First-principles data

Calculations on Zr4FeAl2O (space group P-3m1) with PBEsol+DMFT yield a largest long-lived d-shell local moment in the paramagnetic state of 0.245 Bohr magnetons, a maximum instantaneous local moment of a d shell of 1.716 Bohr magnetons and a ratio of the quasiparticle effective mass to the band mass of 1.073.
Calculations on EuAgTeF (space group P4/nmm) with r2SCAN meta-GGA yield a mean atomic volume of 22.2 A^3/atom.
Calculations on orthorhombic Lu3AlO6 (space group #36) with GGA-PBEsol yield a computed smallest direct gap of 3.977 eV.
Calculations on monoclinic Ca2Fe2Pb2C (space group #12) with r2SCAN meta-GGA yield a mean atomic volume of 20.4 A^3/atom.
Calculations on monoclinic Ti7C2N5 (space group #12) with r2SCAN meta-GGA yield a computed energy gap of 0.00 eV.
Calculations on orthorhombic ZrNb2Pt (space group #40) (at 1.5 GPa) with r2SCAN meta-GGA yield a mean atomic volume of 18.0 A^3/atom.
Calculations on triclinic C2H18CdN2O12S2 (space group #2) (+0.8% biaxial strain in the (001) plane) with DD-RSH-CAM yield a computed energy gap of 9.89 eV.
With r2SCAN meta-GGA, we obtain for orthorhombic Zr3PbC (space group #63) a mean atomic volume of 19.5 A^3/atom.
Calculations on Ni4In3Sn3 (space group P2/c) with DFT-LDA yield a computed energy gap of 0.00 eV.
Calculations on orthorhombic BaSe2Mo2O11 (space group #36) (+2.25% biaxial strain in the (010) plane) with optB88-vdW yield a strain-induced change in total energy of 5.373 meV per atom and a direction-averaged in-plane stress σip (positive for tension) of 2.452 GPa.
Calculations on monoclinic ordered Sn0.5Ge0.5Si2N4 (space group #6) (+1% uniaxial strain along [100], other dimensions held) with GGA-PBEsol (remark: doubtful) yield a direction-averaged hole mass mh (harmonic mean) of 1.403 m0.
Calculations on orthorhombic ReMoSe4 (space group #35) with r²SCAN+rVV10 yield a mean atomic volume of 20.9 A^3/atom.
Calculations on Sr2CaBi2 (space group Cmc21) (+2% biaxial strain in the (001) plane) with GGA-PBEsol yield a first-shell Bi bond distance (max.) of 3.685 Å and an ε⊥ (normal to the (001) plane) of -3.544 %.
Calculations on C2H12B2N2 (space group P21/c) (at 6 GPa) with HSE06+D3 yield a mean atomic volume of 5.8 A^3/atom. When C2H12B2N2 (P21/c) at ambient pressure is measured, the volume is 7.55 Å³/atom (100 K, diffraction).
Calculations on monoclinic bismuth dioxide (space group #15) (+3% biaxial strain in the (001) plane) with HSE06 hybrid DFT yield a computed energy gap of 2.03 eV. In experiments on unstrained BiO2 (C2/c), the optical gap is 2.0 eV (at an unstated temperature).
With BEEF-vdW, we obtain for monoclinic Sr2Cu2TiSe5 (space group #12) an electronic density of states near the Fermi level (within about 0.2 eV) of 0.234 states/eV per atom.
With mBEEF, we obtain for tetragonal Li2HgBr4 (space group #82) (remark: doubtful: it includes the strain energy of another functional's geometry) an energy per atom referenced to the I-42m atomic arrangement of -0.367 meV per atom.
Calculations on tetragonal HgGaTe2 (space group #140) with PET-MAD-S 1.6 (machine-learned potential) yield a second-order elastic constant C11 of 14.12 GPa, a second-order elastic constant C12 of 42.41 GPa, a second-order elastic constant C13 of 20.28 GPa, a second-order elastic constant C33 of 67.89 GPa and a second-order elastic constant C44 of -8.83 GPa.
Calculations on V5Co (space group Cmmm) (+0.75% biaxial strain in the (001) plane) with GGA-PBEsol yield an electronic density of states near the Fermi level (within about 0.2 eV) of 0.936 states/eV per atom, a strain-induced change in total energy of 0.995 meV per atom and a direction-averaged in-plane stress σip (positive for tension) of 1.890 GPa.
With HSE06 hybrid DFT, we obtain for tetragonal Ta5Cr3 (space group #123) a mean atomic volume of 15.5 A^3/atom.
Calculations on orthorhombic TaBi2 (space group #62) with r2SCAN meta-GGA yield a mean atomic volume of 24.8 A^3/atom.
With HISS, we obtain for rhombohedral ordered Cd0.625Hg0.375Se0.75Te0.25 (space group #160) (-1.5% uniaxial strain along [1-100]) a computed smallest direct gap of 0.466 eV, a strain-induced change in total energy of 1.112 meV per atom and a uniaxial tensile stress (negative in compression) of -0.755 GPa.
Calculations on triclinic Au7Al (space group #2) with PET-MAD-S 1.6 (machine-learned potential) (remark: doubtful) yield a Hill-averaged shear modulus GH of 17.65 GPa, a Young's modulus (Voigt–Reuss–Hill average) of 50.28 GPa, a Poisson's ratio from the Hill-averaged bulk and shear moduli of 0.425, a polycrystalline P-wave velocity of 2.841 km/s, an isotropic aggregate VS of 1.028 km/s and a Debye temperature from elastic wave velocities of 133.9 K.
With r2SCAN meta-GGA, we obtain for rhombohedral ordered In0.5Ga0.5Se0.25Te0.75 (space group #160) (-3.6% biaxial strain in the (0001) plane, other dimensions held) a computed energy gap of 0.00 eV.
Calculations on Li2GeF6 (space group R3) with TASK (remark: doubtful) yield a direction-averaged hole mass mh (harmonic mean) of 8.385 m0.
Calculations on orthorhombic Mg3HfTi2Ag6 (space group #65) (+1% uniaxial strain along [100]) with MS-PBEl yield an electronic density of states near the Fermi level (within about 0.4 eV) of 0.586 states/eV per atom, a DOS spin polarization near EF of 15.78 % and a largest atomic spin magnetic moment of 0.968 Bohr magnetons.
With DFT-LDA, we obtain for rhombohedral CS14 (space group #166) (at 6 GPa) a computed energy gap of 1.68 eV.
Calculations on orthorhombic Ru6Ag6CuNi3 (space group #42) (+6.75% shear strain between [001] and [100]) with PET-OMat-S (machine-learned potential) yield a strain-induced change in total energy of 8.525 meV per atom and a shear stress of 2.724 GPa.
Calculations on LiScPdGe (space group P-43m) (-0.5% biaxial strain in the (111) plane) with EV93 (remark: doubtful: the cells may differ in a second way, such as a distortion that only some of them made, so their differences needn't come from the stated change) yield an electronic density of states near the Fermi level (within about 0.4 eV) of 0.459 states/eV per atom.
Calculations on Sr3Zn6Al3SiGe2 (space group C2) with MS0 yield an electronic density of states near the Fermi level (within about 0.4 eV) of 0.225 states/eV per atom.
Calculations on orthorhombic Mg2AsN3 (space group #36) (+1.12% shear strain between [100] and [001]) with HSE06 hybrid DFT yield an average nearest-neighbor distance of 1.872 Å, a shortest As–neighbor distance in the first coordination shell of 1.755 Å and a first-shell As bond distance (max.) of 1.851 Å.
Calculations on tetragonal MgCu2SiSe4 (space group #121) with DFT-LDA yield a formation energy from the elements of -0.47 eV/atom.